Simulation summary

According to HSE06+D3, tetragonal TlPbOBr (P4/nmm) has a theoretical least direct gap of 1.26 eV, a density of 8.58 g/cm³ and an energy above competing phases of 58 meV/atom.
According to r2SCAN meta-GGA, Li3AlN2 (Ia-3) has a net moment of 0.00 μB per atom.
According to HSE06 hybrid DFT, rhombohedral PrAlO3 (remark: 4f levels left out) has a theoretical least direct gap of 5.63 eV.
According to r2SCAN meta-GGA, rhombohedral La2LuScO6 (R3) has a shear modulus of 70 GPa and a Young's modulus of 179 GPa.
At the DFT (PBE) level, YHf2W6 (P-3m1) shows a volume of 19.0 Å³ per atom.
At the r2SCAN meta-GGA level, LuMo2CN2 (P63/mmc) shows a volume of 10.9 Å³ per atom.
According to DFT (PBE), the Cl–Si–Si–H dimer with O inserted into the dimer bond has a strain and crowding energy of 0.13 eV per dimer.
At the r2SCAN meta-GGA level, trigonal Al7N5 (P3m1) shows a net moment of 0.00 μB per atom.
According to HSE06 hybrid DFT, Cs2ZrF6 (P-3m1) has a theoretical band gap of 9.22 eV.
At the r2SCAN meta-GGA level, monoclinic Y2ScAlO6 (P21/c) shows an energy of formation of -3.73 eV per atom.
According to HSE06 hybrid DFT, monoclinic ZrSnO4 (P2/c) has a theoretical band gap of 5.25 eV.
According to r2SCAN meta-GGA, LiMgBO3 (C2/c) has a density of 2.64 g/cm³, an energy above competing phases of -8 meV/atom and a cohesive energy of 5.71 eV/atom.
According to PBEsol with the dimer method, Al knocked out of GaAs at +0.3% strain has a barrier against return of 0.453 eV.
At the r2SCAN+rVV10 level, cubic RaTe (Pm-3m) shows a volume of 40.0 Å³ per atom.
At the PBEsol ΔSCF, scaled to measurement level, tetragonal Rb2LaBrF4 (P4/mmm) shows an energy of Ce³⁺'s lowest 4f-5d absorption of 4.08 eV and an energy of Ce³⁺'s 5d-4f emission of 3.95 eV.
According to r2SCAN meta-GGA, pyrochlore Tm2Sn2O7 has a volume of 12.4 Å³ per atom.
According to B3LYP-D3(BJ) saddle energies with OrbMol vibrations in transition-state theory, SiHF2[N(CH3)2] at 450 °C has a log10 of the selectivity for oxide of 3.40.
At the r2SCAN meta-GGA level, the (10-12) surface of LaPdAs (P63/mmc) shows a work function of 3.30 eV.
At the HSE06 hybrid DFT level, monoclinic TaO(PO4) (Cc) shows a theoretical least direct gap of 5.30 eV.
According to VASP (PBEsol with hybrid band edges), WSe2, doped with 10^20.52 cm⁻³ Nb, grown at 1100 °C with anion share 0.65 and 10^0 bar of hydrogen, annealed at 1050 °C has a log10 of the holes per cm³ of 20.52, an acceptor level of 0.139 eV, a log10 of the solubility per cm³ of 20.93 and a supersaturation of -0.233 eV.
According to r2SCAN+U, scaled to measurement, orthorhombic Na2MgCl4 (Pbam) has an energy of Mn²⁺'s emission from r2SCAN+U of 1.98 eV.
According to DFT (PBEsol), La3Cu4Ge4 (Immm) has an energy of formation of -0.61 eV per atom.
At the r2SCAN meta-GGA level, half-Heusler NbIrGe shows a net moment of 0.00 μB per atom.
According to DFT (PBEsol), cation-first Al3InP3As on −1.6% strained Ge has a size of the barrier's strain of 0.699 %.
At the r2SCAN+rVV10 level, a (331) slab of cubic Ta2MoAu (Fm-3m) shows a surface energy of 2.73 J/m².
According to DFT (PBE), the H3CO–Si(μ-O)Si(CH2)–OH dimer subjected to −2% strain has a strain and crowding energy of 1.24 eV per dimer and an ionisation energy of 3.35 eV.
At the DFT code (PBEsol) level, ZrO2: monoclinic ZrO2 with 2 N and 3 H added, in charge state +1, structure b1c75f shows an energy from the start of -1.07 eV.
According to r2SCAN+rVV10, rhombohedral K2Li6Pd (R-3m) has an energy of formation of -0.04 eV per atom.
According to r2SCAN meta-GGA, rhombohedral Nd4Ti3O12 (R-3) has a bulk modulus of 175 GPa.
At the r2SCAN+rVV10 level, a (0001) slab of 1T-NiTe2 (no spin) shows a work function of 4.71 eV. Experimentally, it has a work function of 4.5 eV (single crystal, (0001) face, 300 K, low-energy cutoff in two-photon photoemission).
According to r2SCAN+rVV10, orthorhombic InOF (Pbcm) has a density of 6.69 g/cm³, an energy above competing phases of 36 meV/atom and a cohesive energy of 4.45 eV/atom. Experiment gives InOF (Fddd) a density of 6.6 g/cm³.
According to r2SCAN meta-GGA, tetragonal LaNiSnGe2 (I4mm) has an energy of formation of -0.55 eV per atom.